Within HSE, MnAl6Ge2 in No. 189 is found to have a density of states within about 0.2 eV of the Fermi level of 0.206 states/eV per atom.
Sr2Ta3O8 in No. 12 was studied in r²SCAN, where its density equals 7.464 g/cm³, its mean distance to the nearest neighbour equals 2.100 Å, its lattice constant a equals 12.04 Å, its lattice constant b equals 6.362 Å, its lattice constant c equals 5.217 Å and its β of the conventional cell equals 109.6 °.
Within r²SCAN, YGeTaO6 in P312 (-3% biaxial strain in the (0001) plane) is found to have a hole mass (harmonic mean over directions) of 1.983 m_e, a median energy of the optical transitions of 9.836 eV, an energy relative to the unstrained cell of 26.26 meV/atom and a mean in-plane stress, positive in tension of -11.47 GPa.
Within r²SCAN, RhIn2 in No. 140 (remark: doubtful) is found to have a Poisson's ratio (Hill average) of 0.111.
Within PBE0@PBE, ordered CdSe0.2Te0.8 in No. 82 (strained +6.75% in shear between [110] and [001]) is found to have a calculated smallest direct gap of 1.730 eV. In experiments on unstrained CdSe0.2Te0.8 (alloy, F-43m), the band gap is 1.43 eV (photoluminescence).
Pb2CdSnTe4 in R3m was studied in GGA-PBEsol, where its volume equals 31.1 Å³ per atom.
Within DFT-LDA, CsZnInCl6 in No. 149 (remark: doubtful: it includes the strain energy of another functional's geometry) is found to have an energy of formation of -1.51 eV per atom.
C11H17NO3 in No. 1 was studied in r2SCAN+D3(BJ) (remark: doubtful), where its mean electron mass equals 4.72 electron masses.
Within DFT-LDA, Na2HCl in No. 123 is found to have an energy of formation of -1.15 eV per atom.
Within rVV10, BiAsTe3 in No. 12 is found to have a volume of 33.2 Å³ per atom.
Within HISS, MnFeAu4Ga2 in No. 123 (in the MnFePt4Ga2 lattice) is found to have a density of states within about 0.2 eV of the Fermi level of 0.250 states/eV per atom, a spin polarisation near the Fermi level of -30.67 % and a largest spin moment on one atom of 4.390 μB.
Within GGA-PBEsol, Ta5CoRu5Pt in No. 44 is found to have a density of states within about 0.4 eV of the Fermi level of 0.782 states/eV per atom.
Within GGA-PBEsol, NaMgSbCl6 in No. 149 is found to have an energy of formation of -1.45 eV per atom.
La3RhTe2 in I4/mmm (on the lattice of La3RhSe2) was studied in TM, where its density of states within about 0.2 eV of the Fermi level equals 0.854 states/eV per atom.
HfMnCoPt in No. 47 was studied in GGA-PBEsol, where its density equals 14.20 g/cm³, its mean distance to the nearest neighbour equals 2.661 Å, its lattice constant a equals 3.654 Å, its lattice constant b equals 3.870 Å, its lattice constant c equals 4.032 Å and its mean distance from the Hf site to its 12 nearest neighbours equals 2.725 Å.
MoAs2 in C2/m (+2% biaxial strain in the (010) plane) was studied in r²SCAN, where its lattice constant a equals 9.253 Å, its lattice constant b equals 3.286 Å, its lattice constant c equals 7.899 Å, its density equals 7.796 g/cm³, its mean distance to the nearest neighbour equals 2.571 Å and its shortest distance from Mo to its first shell of neighbours equals 2.596 Å. In the lab, MoAs2 (C2/m) shows a = 9.07, b = 3.3, c = 7.73 Å (powder, X-ray diffraction, on the paper's own axes).
Mo4GaSiC2 in No. 187 was studied in GGA-PBEsol, where its volume equals 12.8 Å³ per atom.
NbCr3CN3 in No. 156 was studied in r²SCAN, where its density equals 7.053 g/cm³, its mean distance to the nearest neighbour equals 2.051 Å, its lattice constant a equals 2.788 Å, its lattice constant c equals 10.60 Å and its mean distance from the Cr site to its 6 nearest neighbours equals 2.041 Å.
GaBP2 in No. 160 (in the GaBAs2 lattice) was studied in PET-OMat-S (machine-learned potential), where its elastic constant C44 equals 54.11 GPa, its Poisson's ratio (Hill average) equals 0.091, its longitudinal speed of sound in a polycrystal equals 6.208 km/s, its transverse speed of sound in a polycrystal equals 4.163 km/s and its elastic Debye temperature equals 510.7 K.
ZnLuAlTe4 in No. 82 was studied in AM05, where its energy of formation equals -0.54 eV per atom.
Within r²SCAN, NbSb6O12 in No. 148 (in the NbBi6O12 lattice) is found to have a calculated band gap of 0.00 eV.
Within rMS-RPBEl, Co4CuRhAl2 in No. 65 is found to have a net moment of 0.78 μB per atom.
Zr6NiBi2 in P-62m was studied in r2SCAN+rVV10, where its density of states within about 0.2 eV of the Fermi level equals 0.692 states/eV per atom.
AgInSe2 in No. 166 (ε_[11-20] = +2%, uniaxial) was studied in r²SCAN, where its lattice constant a equals 3.968 Å, its lattice constant c equals 19.77 Å, its density equals 6.948 g/cm³, its mean distance to the nearest neighbour equals 2.769 Å, its shortest distance from In to its first shell of neighbours equals 2.742 Å and its longest distance from In to its first shell of neighbours equals 2.822 Å. Experiment gives AgInSe2 (α-NaFeO2 type, R-3m) a = 3.947, c = 19.884 Å (300 K, high-pressure phase, metastable at 1 bar). Experiment gives unstrained AgInSe2 (chalcopyrite, I-42d) a density of 5.82 g/cm³ (298 K).